Simulation summary

ScAlN2 [P4/mmm], (110) surface, 4.3 Å film / LDA (remark: doubtful: it includes the strain energy of another functional's geometry) / surface formation energy 1.4 J/m2
NbSSe, Te substitutional on Se (TeSe) in a sheet, 1 in 12 / PBE (remark: doubtful) / WF 5.6 eV
AsNbSi(100) surface [P4/nmm], 8.7 Å film / PBEsol / WF 4.6 eV
CoCl2, neutral Cl vacancy in a sheet, 36-atom cell / PW91 / WF 5.7 eV
ordered PtS0.75Se1.25 [P3m1] / rev-vdW-DF2 / N(E) within ~0.4 eV of EF 0.221 states/eV per atom
Heusler MgNi2Sn(110) surface, 12.9 Å film / PBEsol / average distance from each atom to its closest neighbor 2.582 Å / slab thickness d between the centres of the outermost atoms 11.14 Å / minimum nearest-neighbour distance 2.477 Å
NaNbSSe(11-20) surface [P-6m2], 5.1 Å film / PBE / WF 3.7 eV
Sb2SeTe2 [R3m], sheet, 2 layers / rev-vdW-DF2 / calculated Eg 0.3 eV; vs experimental value: bulk Sb2SeTe2 (R-3m): band gap = 0.34 eV (296 K, optical transmission)